r²SCAN gives zirconium titanate (ZrTiO₄) (P-4m2) an atomic volume of 10.6 Å³ per atom. GFN1-xTB (tight binding) gives SnSi₅C₆ (R3) (under uniaxial strain of -2.25% in the [1-100] direction) an atomic volume of 11.4 Å³ per atom. rVV10 predicts that SbBN₂ (C2/m) (ε_biax = -2.4% in the (100) plane) has an atomic volume of 13.7 Å³ per atom. PBE predicts that WTiO₄ (Cmmm) has an atomic volume of 11.0 Å³ per atom. r²SCAN predicts that YScAlN₃ (P3m1) has an atomic volume of 11.4 Å³ per atom. PBEsol predicts that Au₄InSb (R3) has an atomic volume of 19.7 Å³ per atom. PBEsol+D3 predicts that tellurium-I (under uniaxial strain of +0.8% in the [11-20] direction) has an atomic volume of 31.2 Å³ per atom. In experiments on unstrained Te (P3121), the volume is 33.99 Å³/atom (diffraction). PBEsol gives SnS2 (Pa-3) an atomic volume of 20.8 Å³ per atom. PBE gives vysotskite (PdS) (P42/m) an atomic volume of 17.6 Å³ per atom. When PdS (P42/m) is measured, the volume is 17.07 Å³/atom (diffraction). LDA predicts that Sn₅SSe₂Te₂ (Imm2) has an atomic volume of 27.2 Å³ per atom. PET-OMat-S (machine-learned potential) predicts that PbGeSSe (Pmm2) has an atomic volume of 26.7 Å³ per atom. rev-vdW-DF2 gives Pt₃TeSe₅ (P3m1) (ε_biax = +2.4% in the (0001) plane) an atomic volume of 21.5 Å³ per atom.